PBE+D3 run on monoclinic ZnMg2O3 [C2/m] finished: calculated lowest direct bandgap = 3.056 eV
optB88-vdW run on monoclinic titanium tetrachloride [P2/c], in the HfCl4 lattice finished: calculated lowest direct bandgap = 2.369 eV
PBEsol run on α-lithium nitride, (10-10) in-plane biaxial strain of +1.5% finished: calculated lowest direct bandgap = 1.169 eV
LAK run on monoclinic Ti2HfPb3O9 [Cm] finished: calculated lowest direct bandgap = 3.079 eV
r2SCAN+D3(BJ) run on Bi2O3 [Fd-3m], +0.5% biaxial strain in the (111) plane finished: calculated lowest direct bandgap = 3.038 eV; vs expt.: unstrained Bi2O3 (β, tetragonal, P-421c): band gap 2.58 eV
PBE0 run on tetragonal SnSi4C5 [I-4m2], (001) in-plane biaxial strain of +1.5% finished: calculated lowest direct bandgap = 2.794 eV
HSE06@PBE run on orthorhombic Ga3P2N [Cmc21], ε_[001] = +0.8%, uniaxial finished: calculated lowest direct bandgap = 2.576 eV
PBE run on hexagonal tungsten disulfide [P63/mmc], (0001) in-plane biaxial strain of +0.5% finished: calculated lowest direct bandgap = 1.783 eV; vs expt.: unstrained WS2 (P63/mmc): smallest direct gap 2.0 eV (300 K, A exciton transition energy, exciton binding not added)
GW (G0W0@PBE) run on trigonal Al3ScO6 [P-3m1], (0001) in-plane biaxial strain of -3% finished: calculated lowest direct bandgap = 7.031 eV
HSE06 run on orthorhombic GeBi2Se2Te2 [Imm2] finished: calculated lowest direct bandgap = 0.336 eV
HSE06@PBE run on monoclinic indium monotelluride [C2/m] (remark: doubtful: the step to a band edge, which was taken from another method's bands, may not hold here) finished: calculated lowest direct bandgap = 0.613 eV; vs expt.: InTe (tetragonal TlSe-type, I4/mcm): band gap 0.4 eV (77 K, scanning tunnelling spectroscopy)
HSE03 run on Na5Cl4I [P4/mmm] finished: calculated lowest direct bandgap = 3.611 eV
HSE06@PBE run on cubic beryllium selenide [F-43m], in the BeS lattice finished: calculated lowest direct bandgap = 5.975 eV; vs expt.: unstrained BeSe (zincblende, F-43m): smallest direct gap 5.5 eV (direct gap at zone centre)
HSE06@PBE run on cubic SnSi7 [P-43m] finished: calculated lowest direct bandgap = 0.715 eV
PBE0@PBE run on GaAlAs2 [Cm] finished: calculated lowest direct bandgap = 2.232 eV
PBEsol run on Pb3HfZr2S9 [Cmmm], on the lattice of Pb3HfTi2S9 finished: calculated lowest direct bandgap = 0.683 eV
PBE run on ZrHf3O8 [C222] finished: calculated lowest direct bandgap = 4.354 eV
HSE06 run on orthorhombic perovskite barium titanate finished: calculated lowest direct bandgap = 3.991 eV; vs expt.: BaTiO3 (tetragonal, P4mm): smallest direct gap 3.05 eV (single crystal, 298 K, from k^2 extrapolation, optical absorption edge)
HSE06@PBE run on tetragonal rhenium nitride tetrachloride [I4], ε_[001] = +0.8%, uniaxial finished: calculated lowest direct bandgap = 2.281 eV
HSE06 run on monoclinic Ni3Pd3Rb4S8 [C2], (001) in-plane biaxial strain of -1% finished: calculated lowest direct bandgap = 2.447 eV
r²SCAN run on Ga4I7 [R-3m] finished: calculated lowest direct bandgap = 1.103 eV
HSE06 run on PbTaVS6, sheet finished: calculated lowest direct bandgap = 1.271 eV
r²SCAN run on tetragonal barium oxide [P4/nmm], in the PbO lattice finished: calculated lowest direct bandgap = 3.109 eV; vs expt.: unstrained BaO (NaCl type, Fm-3m): smallest direct gap 3.98 eV (single crystal, 2 K, direct gap at X point)
HSE06@PBE run on CdHfO3 [R3c] finished: calculated lowest direct bandgap = 4.024 eV